Within PBEsol, AgIn2BiSe2 (space group I-4m2) is found to have an atomic volume of 30.6 Å3/atom.
WC-type NbN was studied in HSE06, where its atomic volume equals 10.6 Å3/atom. In experiments on it, the volume is 10.44 Å³/atom (diffraction).
Within HSE12s, TaIrNi2 (space group P4/mmm) is found to have an atomic volume of 12.9 Å3/atom.
MgY2Ag (space group Amm2) was studied in PET-OMat-S (machine-learned potential), where its atomic volume equals 26.1 Å3/atom.
SrHg2Ga2 (space group P4/nmm) was studied in PBEsol, where its atomic volume equals 23.2 Å3/atom.
Within MACE-MPA-0 (machine-learned potential), YIrFeB2 (space group I-4m2) is found to have an atomic volume of 13.4 Å3/atom.
Within MACE-MPA-0 (machine-learned potential), BaAl2ZrO6 (space group R32) is found to have an atomic volume of 11.2 Å3/atom.
Within vdW-DF3-opt1, Sc2CI2 (space group P-3m1) is found to have an atomic volume of 22.5 Å3/atom.
Sr5La (space group P4/mmm) was studied in WC, where its atomic volume equals 45.5 Å3/atom.
Within PET-OMat-S (machine-learned potential), α-Pt2Si (+1.2% biaxial strain in the (100) plane) is found to have an atomic volume of 15.9 Å3/atom. Experiment gives unstrained Pt2Si (I4/mmm) a volume of 15.49 Å³/atom (diffraction).
CsAlSe3 (space group Cc) was studied in PBEsol, where its atomic volume equals 32.2 Å3/atom.
Within PBEsol, NaCuSe (space group Cmme) (+2% biaxial strain in the (001) plane) is found to have an atomic volume of 24.2 Å3/atom. In experiments on unstrained NaCuSe (P4/nmm), the volume is 19.11 Å³/atom (diffraction).
Within PBEsol, orthorhombic MnCoSi (+1% uniaxial strain along [010]) is found to have an atomic volume of 11.5 Å3/atom. In the lab, unstrained MnCoSi (Pnma) shows a volume of 12.34 Å³/atom (diffraction).
Within r2SCAN, Mg4Bi2N (space group I4/mmm) is found to have an atomic volume of 20.2 Å3/atom.
IrCoNi2Al4 (space group Pmmm) was studied in PET-OMat-S (machine-learned potential), where its atomic volume equals 12.5 Å3/atom.
Within vdW-DF2, V4SeTe7 (space group P3m1) is found to have an atomic volume of 29.8 Å3/atom.